Calculated properties

[SCAN] NaCl-type BaSe, -1% isotropic strain within the (001) plane: theoretical band gap = 2.28 eV; vs experiment: unstrained BaSe (Fm-3m): band gap = 3.58 eV